{"compound": "Ge2N2O", "space_group": "Cmc21", "system": "(001) plane strained biaxially by -1.6%", "method": "PBEsol", "unit-cell parameter a [Å]": 9.190, "lattice parameter b [Å]": 5.691, "c-axis length [Å]": 5.141, "calculated density [g/cm³]": 4.676, "strain component in the direction normal to (001) [%]": 0.273, "experiment": "Ge2N2O (Cmc21): a = 9.312, b = 5.755, c = 5.105 Å (diffraction, on the paper's own axes)"}
{"compound": "Zr2NP", "space_group": "R-3m", "method": "PBE", "atomic volume [A^3/atom]": 15.1}